r2SCAN meta-GGA run on Ga4Se3Te3, 2D sheet, lattice fixed to that of Sb4Se3Te3 (remark: doubtful: a control may not isolate what it is meant to, or may not be quite as described) finished: average electron effective mass = 0.19 m_0
WC run on AgInBi [Imm2], uniaxially strained by +2% along [010] finished: atomic volume = 24 Å3/atom
GFN1-xTB (tight binding) run on 3C-silicon carbide [F-43m], uniaxially strained by -1.2% along [001] finished: directionally averaged hole effective mass (harmonic mean) = 0.889 m_0, elastic strain energy = 1.237 meV per atom, uniaxial tensile stress (negative in compression) = -2.910 GPa; vs experiment: unstrained SiC (3C, F-43m): hole mass 0.45 m_e
PET-OMat-S (machine-learned potential) run on In2GaN3 [P3m1] finished: atomic volume = 15 Å3/atom
PBEsol+D3 run on 3R-copper indium oxide, (11-20) biaxial strain, ε = +0.8% finished: calculated lowest direct bandgap = 0.554 eV
DFT (PBE) run on 2H-zinc(II) sulfide, uniaxially strained by +1% along [0001] finished: calculated band gap = 2.0 eV; vs experiment: unstrained ZnS (P63mc): band gap 3.87 eV
r2SCAN meta-GGA run on NbSn2O6 [P-3m1] (remark: doubtful: it includes the strain energy of another functional's geometry) finished: E_f = -1.9 eV per atom
PW91 run on delta2-molybdenum mononitride finished: density of electronic states g(E) within roughly 0.2 eV on either side of the Fermi level = 0.464 states/eV per atom, Fermi velocity averaged over the Fermi surface = 6.972 10⁵ m/s